Simulation summary

DFT-HSE06 predicts that KLaBr4 (P4/mmm) has a calculated energy gap of 4.12 eV.

DFT-HSE06 predicts that pyrite-type SiN2 ((001)-plane biaxial strain: -2.4%) has a calculated energy gap of 7.10 eV.

GW (G₀W₀@PBEsol) predicts that SrSnO3 (Imma, No. 74) (+1.2% uniaxial strain parallel to [010]) has a calculated energy gap of 3.34 eV. In the lab, unstrained SrSnO3 (Pnma) shows an optical gap of 4.1 eV (roughly, an indirect gap, at an unstated temperature).

HISS predicts that Cd3ZnSe3Te (Pm, No. 6) has a calculated energy gap of 1.95 eV.

HSE12s gives TiRh (P4/mmm, No. 123) (-1.5% uniaxial strain parallel to [001]) a calculated energy gap of 0.00 eV. In experiments on unstrained TiRh (phase not stated), the band gap is 0 eV (a metal, no gap).

DFT-PBEsol gives La2Zr2O7 (C2/m) (-3% biaxial strain in the (001) plane) a calculated energy gap of 4.17 eV.

TM gives TiAg2Al4 (R-3m) a calculated energy gap of 0.00 eV.

DFT (LDA) predicts that SrMg2Ag (Cmcm, No. 63) has a calculated energy gap of 0.00 eV.